{"compound": "cubic PrH2", "space_group": "Fm-3m, No. 225", "method": "MS2", "formation energy [eV/atom]": -0.72, "observed": "formation enthalpy = -200 kJ/mol (single crystal, 298 K)"}
{"compound": "beta-SrCN2", "method": "OFR2", "formation energy [eV/atom]": -0.87, "observed": "SrCN2 (phase not stated): formation enthalpy = -72.5 kcal/mol (298 K)"}
{"compound": "K2AgIn3Se6", "space_group": "C2/c", "method": "PBE", "formation energy [eV/atom]": -0.76}
{"compound": "Y2Mo4O15", "space_group": "P21/c", "method": "BLYP", "formation energy [eV/atom]": -2.64}
{"compound": "orthorhombic Ni4B3", "space_group": "Pnma, No. 62", "method": "PBE", "formation energy [eV/atom]": -0.28, "observed": "formation enthalpy = -179.1 kJ/mol (orthorhombic, 298 K)"}
{"compound": "C15 GdRh2", "method": "LDA", "formation energy [eV/atom]": -0.73, "observed": "formation enthalpy = -196.2 kJ/mol (powder, direct synthesis calorimetry)"}
{"compound": "orthorhombic CsVO3", "space_group": "Pbcm, No. 57", "method": "LDA", "formation energy [eV/atom]": -2.60}
{"compound": "tetragonal Na2Ti2As2O", "space_group": "I4/mmm, No. 139", "method": "LAK", "formation energy [eV/atom]": -1.38}
{"compound": "orthorhombic Bi2WO6", "space_group": "Pca21, No. 29", "method": "PBE", "formation energy [eV/atom]": -1.70, "observed": "formation enthalpy = -1441 kJ/mol (oxide-melt solution calorimetry)"}
{"compound": "C15 PrPt2", "method": "HSE06, corrected for spin-orbit coupling", "formation energy [eV/atom]": -1.12}
{"compound": "Ir2S3", "space_group": "Pbcn", "method": "HSE06", "formation energy [eV/atom]": -0.58, "observed": "formation enthalpy = -56 kcal/mol (298 K)"}
{"compound": "rhombohedral BiFeO3", "space_group": "R3c, No. 161", "method": "PBEsol", "formation energy [eV/atom]": -1.27}
{"compound": "cubic LaPdBi", "space_group": "F-43m, No. 216", "method": "SCAN", "formation energy [eV/atom]": -1.14}
{"compound": "monoclinic NaCrSi2O6", "space_group": "C2/c, No. 15", "method": "vdW-DF2", "formation energy [eV/atom]": -2.69}
{"compound": "full-Heusler Ni2HfSn", "method": "r2SCAN", "formation energy [eV/atom]": -0.47}
{"compound": "orthorhombic PtSi", "space_group": "Pnma", "method": "PBE+D3", "formation energy [eV/atom]": -0.71, "observed": "formation enthalpy = -120 kJ/mol (298.15 K)"}
{"compound": "orthorhombic YNiSi3", "space_group": "Cmmm, No. 65", "method": "PBEsol", "formation energy [eV/atom]": -0.78}
{"compound": "perovskite BaZrS3", "space_group": "Pnma", "method": "r2SCAN0", "formation energy [eV/atom]": -2.24}
{"compound": "D022 NbAl3", "space_group": "I4/mmm", "method": "SCAN", "formation energy [eV/atom]": -0.47}
{"compound": "cubic TiNiSb", "space_group": "F-43m, No. 216", "method": "LAK", "formation energy [eV/atom]": -0.43}
{"compound": "yttrium iron garnet (Y3Fe5O12)", "method": "BLYP", "formation energy [eV/atom]": -2.32, "observed": "formation enthalpy = -4980 kJ/mol, or -2.58 eV/atom (cubic garnet, powder, 298 K, oxide melt drop solution calorimetry)"}
{"compound": "Tl2Hg3Se4", "space_group": "C2/c", "method": "HSE06, corrected for spin-orbit coupling", "formation energy [eV/atom]": -0.33}
{"compound": "sodium beta-alumina (NaAl11O17)", "method": "PBE0", "formation energy [eV/atom]": -3.10}
{"compound": "tetragonal BaC2", "space_group": "I4/mmm", "method": "B3LYP", "formation energy [eV/atom]": -0.19, "observed": "formation enthalpy = -74.057 kJ/mol (298 K)"}